DFT results

Crystal & Space group & Case & Functional & Remark & Result & lab value \\
\hline
MoSi$_{6}$Zr$_{2}$ & C222 & - & DFT-PBEsol & - & formation energy from the elements -0.6 eV/atom & - \\
Li2Nb2Se3S & P3m1 & Ti substituting for Nb (next to 3 S and 3 Se), 1 in 8 & DFT-HSE06 & - & theoretical largest spacing between adjacent energy levels near the Fermi level 0.806 eV; theoretical energy of the lowest unoccupied state relative to the highest occupied state 0.000 eV & - \\
chalcopyrite silver thioaluminate & I$\bar{4}$2d & iridium incorporated on the silver sublattice, substituted fraction x = 1/10 & HSEsol & - & theoretical largest spacing between adjacent energy levels near the Fermi level 1.704 eV; theoretical energy of the lowest unoccupied state relative to the highest occupied state 1.704 eV & undoped AgAlS2 (I-42d): band gap 3.13 eV (single crystal, room-temperature gap) \\
(001) Co$_{5}$TaTi$_{6}$ surface & Immm & thickness t = 6.3 Å & DFT-PBEsol & - & workfunction 4.2 eV & - \\
(11$\bar{2}$0) BaLiP surface & P$\bar{6}$m2 & thickness t = 17.5 Å & DFT-r2SCAN & - & average nearest-neighbor distance ⟨d$_{NN}$⟩ 2.722 angstrom; film thickness (nucleus to nucleus) 15.69 angstrom; shortest interatomic distance d$_{min}$ 2.354 angstrom & - \\
Co$_{2}$NiPd$_{2}$Pt$_{7}$ & I4mm & - & DFT-r2SCAN & - & average volume per atom 14 Å^3/atom & - \\
Al$_{2}$O$_{6}$PbTi & C2/c & - & DFT-PBEsol & - & formation energy from the elements -2.6 eV/atom & - \\
Ag$_{4}$Au & I4/m & - & rMGGAC & - & average DOS within approximately ±0.2 eV of the Fermi level 0.254 states/eV per atom & - \\
In$_{3}$Pd$_{2}$ & P$\bar{3}$m1 & vanadium incorporated on the indium sublattice (6-fold site), substituted fraction x = 1/18 & DFT-HSE06 & doubtful: it includes the strain energy of another functional's geometry & substitution energy 0.6 eV & - \\
(11$\bar{2}$0) Al$_{2}$GaGeLa$_{2}$ surface & P$\bar{6}$m2 & thickness t = 8.6 Å & DFT-r2SCAN & - & average DOS within approximately ±0.2 eV of the Fermi level 0.686 states/eV per atom & - \\
(100) In$_{3}$MgSr surface & I$\bar{4}$m2 & thickness t = 4.7 Å & DFT-HSE06 & doubtful & workfunction 3.4 eV & - \\
potassium monouranate (K$_{2}$UO$_{4}$) & I4/mmm & neutral vacancy on the uranium sublattice, 35-atom simulation cell & SCAN+rVV10 & - & cell spin magnetic moment 5.999 μ_B; maximum site-projected spin moment 0.843 μ_B & - \\
beta-manganese(IV) oxide & - & neutral vacancy on the oxygen sublattice, 24-atom simulation cell & HSEsol & - & cell spin magnetic moment 0.000 μ_B; maximum site-projected spin moment 3.079 μ_B & - \\
LaRh$_{2}$SiZn & P4/nmm & - & r²SCAN-L & - & average DOS within approximately ±0.4 eV of the Fermi level 0.450 states/eV per atom & - \\
SnPtS4 & P3m1 & Se substituting for S (site 2 of 4), 1 in 16 & rev-vdW-DF2 & - & unit-cell parameter a 3.632 angstrom; lattice parameter c 11.20 angstrom; mean dopant–neighbour distance over the 3 closest atoms 2.513 angstrom; volumetric strain based on volume per atom 1.134 % & - \\
CaGaZn$_{3}$ & I4mm & tin incorporated on the gallium sublattice, substituted fraction x = 1/5 & r²SCAN+D3(BJ)-ATM+SOC & - & average DOS within approximately ±0.4 eV of the Fermi level 0.367 states/eV per atom & - \\
CeRuSn & C2/m & (010) surface, 4.8 Å film & DFT-r2SCAN & - & average DOS within approximately ±0.2 eV of the Fermi level 1.016 states/eV per atom & - \\
Ca$_{2}$Ga$_{3}$Pd$_{4}$Sb & P$\bar{4}$m2 & neutral vacancy on the palladium sublattice (site 2 of 3), pure-element reservoirs, 30-atom supercell & DFT-PBEsol & - & E$_{f}$ 1.3 eV & - \\
FO$_{3}$SeY & P2$_{1}$/c & gallium incorporated on the selenium sublattice, substituted fraction x = 1/4 & SevenNet-l3i5 (machine-learned potential) & - & substitution energy 0.1 eV & - \\
Cu4Ag2PdIn3Sn2 & Pm & - & DFT-HSE06 & - & average DOS within approximately ±0.4 eV of the Fermi level 0.305 states/eV per atom & - \\
Al$_{2}$As$_{4}$Ga$_{5}$Sb$_{3}$ & Cm & sulfur incorporated on the arsenic sublattice (site 4 of 4), substituted fraction x = 1/12 & DFT-HSE06 & doubtful & substitution energy 0.5 eV & - \\
NbNi & P4/mmm & - & BEEF-vdW & - & formation energy from the elements -0.2 eV/atom & NbNi (phase not stated): formation enthalpy -45.2 kJ/mol, or -0.234 eV/atom \\
Hf2AlSi2 & Immm & (100) surface, 3.8 Å film & DFT-PBEsol & doubtful: the cells may differ in a second way, such as a distortion that only some of them made, so their differences needn't come from the stated change & average DOS within approximately ±0.2 eV of the Fermi level 0.717 states/eV per atom & - \\
CsSb$_{2}$TlZn$_{2}$ & P$\bar{3}$m1 & - & HISS & - & theoretical bandgap energy 0.9 eV & - \\